DFT results

- BaZnF4 [R-3m], at 15 GPa: HSE06@PBE calculated E_gap 6.95 eV
- cubic Al3InP4 [P-43m]: GFN1-xTB (tight binding) lowest zone-centre optic mode frequency (negative when imaginary) 78.35 cm-1
- rock salt PbTe: RPBE calculated lowest direct band-gap energy E_dir 0.936 eV [measured: smallest direct gap 0.32 eV (rocksalt, 300 K, direct)]
- orthorhombic Ta2O5 [Pmm2], -1% biaxial strain in the (001) plane: r2SCAN cell parameter a 3.801 Å, b-axis length 7.261 Å, lattice parameter c 6.240 Å, ρ 8.523 g cm⁻³, avg. NN distance rNN 1.926 Å, min. O–1NN distance 1.914 Å [measured: unstrained Ta2O5 (phase not stated): density 8.2 g/cm³ (printed as specific gravity)]
- trigonal HfSSe [P3m1]: LDA CBM effective mass 0.44 m0
- monoclinic MgSnO2 [P21/m], at 9 GPa: PBE+D3(BJ) calculated E_gap 1.39 eV
- cubic RbOs2O6 [Fd-3m], -1.5% biaxial strain in the (001) plane: PBEsol mean atomic volume 14.2 A^3/atom [measured: unstrained RbOs2O6 (Fd-3m): volume 14.37 Å³/atom (300 K, diffraction)]
- Ni3Co3Al2 [P-6m2]: LDA density of states within about 0.2 eV of the Fermi energy 1.354 states/eV per atom, near-EF spin polarization -61.37 %, largest on-site spin moment 1.020 μB
- orthorhombic AuCuSb [Pmm2], -1.5% biaxial strain in the (001) plane: PET-OMAD-S (machine-learned potential) mean atomic volume 18.0 A^3/atom
- orthorhombic MnFeCo2Ni4 [Pmm2], -1% uniaxial strain along [100]: MACE-MPA-0 (machine-learned potential) strain energy 0.466 meV/atom, σ (uniaxial, tension positive) -1.314 GPa
- trigonal Zn3SeTe2 [P3m1]: LDA polycrystalline shear modulus in the Voigt-Reuss-Hill approximation 23.56 GPa, aggregate Young's modulus Y (VRH) 62.35 GPa, second-order elastic constant C11 95.32 GPa, second-order elastic constant C12 42.58 GPa, second-order elastic constant C13 37.87 GPa
- tetragonal AgTiCo6C2 [P4/mmm]: PBEsol density of states within about 0.2 eV of the Fermi energy 0.773 states/eV per atom, near-EF spin polarization -51.73 %, largest on-site spin moment 0.960 μB, polycrystalline shear modulus in the Voigt-Reuss-Hill approximation 105.6 GPa, aggregate Young's modulus Y (VRH) 277.5 GPa, second-order elastic constant C11 459.9 GPa
- ThCr2Si2-type BaPd2As2: RPBE mean atomic volume 22.6 A^3/atom
- monoclinic KInP2S7 [C2], -1.5% biaxial strain in the (010) plane: r2SCAN calculated E_gap 2.55 eV
- cubic ZnMn2S4 [Fd-3m]: PBEsol cell parameter a 9.634 Å, ρ 4.509 g cm⁻³, avg. NN distance rNN 2.287 Å
- monoclinic Ga3Al3Sb3Bi2As [Cm], at 6 GPa: PBEsol reciprocal of the direction-averaged inverse hole effective mass 0.110 m0
- orthorhombic PdSn4 [Ccce]: r2SCAN+rVV10 (remark: doubtful) density of states within about 0.2 eV of the Fermi energy 0.317 states/eV per atom
- trigonal InAuCuSn [P3m1]: PBEsol bulk resistivity × MFP, basal plane 9.595 10⁻¹⁶ Ω m², c-axis resistivity scaling figure of merit (ρ0λ) 13.03 10⁻¹⁶ Ω m²
- Si3C2Ge [Pmm2], +0.8% biaxial strain in the (010) plane: PBEsol density of states within about 0.4 eV of the Fermi energy 0.143 states/eV per atom
- monoclinic ZrTi3N4 [C2/m]: PBEsol mean atomic volume 10.0 A^3/atom
- hexagonal BP [P-6m2]: rev-vdW-DF2 CBM effective mass 0.33 m0 [measured: BP (zincblende, F-43m): electron mass 0.67 m_e (300 K)]
- tetragonal Ti5C2N3 [I4/mmm], -1% biaxial strain in the (110) plane: PBEsol density of states within about 0.2 eV of the Fermi energy 0.325 states/eV per atom, strain energy 4.323 meV/atom, ⟨σ∥⟩ (tension positive) -7.289 GPa
- trigonal NbSn2S3Se3 [P3m1], -1.5% biaxial strain in the (0001) plane: r2SCAN+rVV10 (remark: doubtful: it includes the strain energy of another functional's geometry) strain energy 9.510 meV/atom
- β-Si3N4 [P63/m], started as P63/m: LAK mean atomic volume 10.4 A^3/atom [measured: volume 10.39 Å³/atom (200 K, diffraction)]
- wurtzite SnC [P63mc], -0.75% biaxial strain in the (0001) plane: PBE CBM effective mass 0.09 m0
- monoclinic PtPdGeSi [P21/m]: PBEsol cell parameter a 5.618 Å, b-axis length 3.607 Å, lattice parameter c 6.080 Å, ρ 10.84 g cm⁻³, avg. NN distance rNN 2.446 Å, conventional unit-cell parameter β 90.01 °
- tetragonal TaRu2Al [P4/mmm]: LDA calculated E_gap 0.00 eV
- alpha-Li3N: HSE06 calculated lowest direct band-gap energy E_dir 2.266 eV
- rhombohedral Mg2Ge2N3Cl3 [R3], +3.6% biaxial strain in the (10-10) plane: LDA (remark: doubtful) reciprocal of the direction-averaged inverse hole effective mass 0.862 m0
- trigonal SnPBr [P3m1]: HSE06@PBE calculated lowest direct band-gap energy E_dir 1.764 eV
- trigonal SbGaAl2N4 [P3m1]: PBE density of states within about 0.2 eV of the Fermi energy 0.437 states/eV per atom
- tetragonal InNaO [P4/mmm], -2.4% biaxial strain in the (001) plane: PBEsol lattice strain perpendicular to the (001) planes 0.481 %